Cs2Ti6O6N3 (space group P-3, No. 147)
functional: r²SCAN
volume: 20.2 Å³ per atom

Ta2Co3Al(11-22) slab (space group P63/mmc, No. 194)
functional: r²SCAN
surface energy: 2.64 J/m²

IrSiS (space group P21/c, No. 14), elements: metals
functional: r²SCAN+rVV10
energy of the cheapest swap of two unlike atoms: 4.33 eV

K2PdTe2 (space group Immm, No. 71), interstitial H atom
functional: r²SCAN+rVV10, against HSE06's band edges
defect's donor level, below the conduction-band bottom: 0.41 eV
defect's acceptor level, above the valence-band top: 0.53 eV
defect's deepest level, from the nearer band edge: 0.41 eV
formation energy of interstitial H⁺ at the valence-band top: 1.27 eV

SrBiO2Cl (space group I4mm)
functional: HSE
theoretical least direct gap: 3.57 eV
experiment: SrBiO2Cl (Cmcm): band gap = 3.5 eV (powder)

In2W3O12 (space group Ia-3d, No. 230)
functional: HSE
theoretical least direct gap: 5.81 eV

ScTe (space group P63/mmc, No. 194)
functional: r²SCAN+rVV10
shear modulus: 35 GPa
Young's modulus: 91 GPa

Ni3Rh (space group Pm-3m, No. 221)
functional: r²SCAN
shear modulus: 103 GPa
Young's modulus: 267 GPa